HSE06 predicts that In_Ge in GeSi2N4 (space group Imma, orthorhombic) (site fraction 1/4) (remark: doubtful) has a cell spin magnetic moment of 0.487 μB and a highest spin magnetic moment among all atomic sites of 0.054 μB. PBE predicts that MoSi2-type Ni2Ta has a D(E) averaged from about 0.2 eV below to about 0.2 eV above E_F of 0.435 states/eV per atom and an avg. Fermi velocity v_F of 4.198 10⁵ m/s. PBE+D3(BJ) gives the (11-20) surface of GaAl3PAs3 (space group R3m) (8.0 Å film) an E_vac − E_CBM of 4.01 eV. r2SCAN gives Y2O3 (yttrium oxide) (space group P21/m, monoclinic) an average volume per atom of 13.7 Å³/atom. Experiment gives Y2O3 (Ia-3) a volume of 15.07 Å³/atom (298 K, diffraction). RPBE+D3 predicts that the (100) surface plane of AlNaSi (space group P4/nmm, tetragonal) (film thickness 10.2 Å) has an E_vac − E_F of 3.52 eV. PBEsol gives a neutral Al-on-Ga antisite in GaAlN2 (space group P3m1) (under -2% of biaxial strain in the (0001) plane, 36-atom cell, from the pure elements) an E_form of -1.86 eV. HSE06@PBE predicts that SnPbO2 (space group Imma, orthorhombic) has a calculated band gap E_g of 1.58 eV. PBEsol gives Ga_Pt (site 1 of 2) in Pt2Mn3Mo3 (space group P-6m2, hexagonal) (16.7% Ga-doped) a D(E) averaged from about 0.4 eV below to about 0.4 eV above E_F of 0.876 states/eV per atom. PBEsol predicts that the (100) surface plane of TaAs (tantalum arsenide) (space group I41md, tetragonal) (film thickness 5.2 Å) (remark: doubtful: it includes the strain energy of another functional's geometry) has a surface energy of 2.60 J/m^2. PBEsol predicts that S phase (Al2CuMg) has a D(E) averaged from about 0.2 eV below to about 0.2 eV above E_F of 0.276 states/eV per atom. PET-OMat-S (machine-learned potential) predicts that neutral Pd_i in Cd3Pd (space group Pm-3m, cubic) (32-atom simulation cell, Pd-rich chemical potentials) has an E_form of 1.20 eV. r2SCAN gives Mg3CaSe4 (space group Pm-3m, cubic) a bulk modulus of 62 GPa.